Calculated properties

We ran LDA on HfNbN$_2$ (P-6m2, no. 187) (remark: doubtful: it includes the strain energy of another functional's geometry) and found that its ΔE$_f$ is -1.64 eV/atom.
When ordered VSi$_{1.5}$Ge$_{0.5}$ (Amm2, no. 38) is calculated with PBEsol, the density is 5.491 g/cm^3, the nearest-neighbor distance averaged over all atoms is 2.562 Å, the unit-cell edge length a is 4.458 Å, the unit cell dimension b is 4.460 Å, the lattice parameter c is 7.871 Å and the mean V-site bond distance (CN = 10) is 2.589 Å.
When ScGa$_2$AlO$_6$ (Cm, no. 8) is calculated with PBEsol, the density is 4.735 g/cm^3, the nearest-neighbor distance averaged over all atoms is 1.871 Å, the unit-cell edge length a is 12.35 Å, the unit cell dimension b is 3.065 Å, the lattice parameter c is 5.853 Å and the interaxial angle β in the conventional cell is 103.5 deg.
When LaTaO$_4$ (P-4m2, no. 115) is calculated with r2SCAN, the calculated minimum direct energy gap is 3.090 eV.
We ran r2SCAN on FePtNi2 (F-43m) (remark: doubtful: it includes the strain energy of another functional's geometry) and found that its ΔE$_f$ is 0.41 eV/atom.
When GaPO4 (I-4) is calculated with r2SCAN, the compression modulus is 26 GPa.
When rock-salt InP (Fm-3m) is calculated with PBEsol, the density is 5.945 g/cm^3, the nearest-neighbor distance averaged over all atoms is 2.731 Å, the unit-cell edge length a is 5.461 Å and the mean P-site bond distance (CN = 6) is 2.731 Å. In experiments on InP (cubic -43m, F-43m), the density is 4787 kg/m³.
We ran LDA on RbTaO$_3$ (Amm2, no. 38) and found that its atomic volume is 12.7 Å^3/atom. Experimentally, RbTaO3 (C2/m) has a volume of 16.53 Å³/atom (diffraction).
When KRb3Ni2O4 (Amm2) is calculated with WC, the largest on-site spin moment is 1.186 μ_B.
We ran PBEsol on PdNi (Imma) and found that its density is 10.82 g/cm^3, its nearest-neighbor distance averaged over all atoms is 2.589 Å, its unit-cell edge length a is 5.240 Å, its unit cell dimension b is 7.472 Å and its lattice parameter c is 5.177 Å.
We ran PBE+D3(BJ) on ordered WS$_{0.25}$Se$_{1.75}$ (P3m1, no. 156) (uniaxially strained by -3% along [11-20]) (remark: doubtful) and found that its conduction-band effective mass is 0.47 m₀.
We ran PBEsol on Ti$_2$V$_2$Si$_3$Ge (Pmm2, no. 25) (ε = +3% along [001], all other strain components zero) and found that its nearest-neighbor distance averaged over all atoms is 2.537 Å, its minimum first-shell coordination distance d$_{min}$ of Ti is 2.581 Å and its largest Ti–ligand distance in the first coordination shell is 2.968 Å.
We ran r2SCAN on LiMgPtSn (F-43m, no. 216) and found that its min. optical phonon freq. at Γ (imag. as negative) is 116.0 cm^-1.
When ordered HgS<sub>0.25</sub>Se<sub>0.25</sub>Te<sub>0.5</sub> (P3m1, no. 156) is calculated with PBE0, the calculated E$_{gap}$ is 0.42 eV.
When ordered Ge$_{0.5}$Sn$_{0.5}$S (P4mm, no. 99) is calculated with rSCAN, the calculated minimum direct energy gap is 0.623 eV.
When Pd$_2$Pt$_2$GeSi$_3$ (Pm, no. 6) (in the unit cell of Pd$_2$Ni$_2$GeSi$_3$) is calculated with PBE, the density of states N(E) averaged over approximately E$_F$ ± 0.2 eV is 0.265 states/eV per atom.